First-principles data

According to PBEsol, Tl₃Y₂LaSe₆ (space group C2/m, monoclinic) has a static dielectric constant of 22.3. According to PBEsol, AlScN₂ (space group P4/mmm, tetragonal) (biaxial ε∥ = +1.2%, (001) plane) has a calculated VBM–CBM gap of 0.60 eV. According to SCAN, tetragonal NbYO₄ (remark: doubtful: it includes the strain energy of another functional's geometry) has an enthalpy of formation of -3.43 eV per atom. At the PET-OMAD-S (machine-learned potential) level, InGeTe₂ (space group R3̄m, rhombohedral) (biaxial ε∥ = -1.5%, (0001) plane) shows a lowest optical phonon frequency at Γ (imaginary shown as negative) of 78.90 cm-1. At the PBEsol level, NaRbSb₂S₄ (space group C2, monoclinic) shows a reciprocal of the direction-averaged inverse hole effective mass of 0.747 m0, a shear modulus (VRH average) of 5.80 GPa, an E_Hill of 15.75 GPa, a Hill-averaged Poisson ratio of 0.357 and a vL (polycrystal) of 2.711 km s⁻¹. At the GFN1-xTB (tight binding) level, PbSi₅C₆ (space group C222, orthorhombic) shows a reciprocal of the direction-averaged inverse hole effective mass of 0.815 m0, a shear modulus (VRH average) of 119.8 GPa, an E_Hill of 296.6 GPa, a Hill-averaged Poisson ratio of 0.238 and a vL (polycrystal) of 8.491 km s⁻¹. In the lab, Al2O3 (R-3c) shows a band gap of 8.8 eV. According to HSE06, Al2O3 (space group Pnnm) has a calculated minimum direct band gap of 5.231 eV. At the PBEsol level, BaB₂PbO₆ (space group R3̄, rhombohedral) (biaxial ε∥ = +2%, (101̄0) plane) shows an E_strained − E_unstrained of 4.548 meV per atom and a ⟨σ∥⟩ (tension positive) of 2.648 GPa.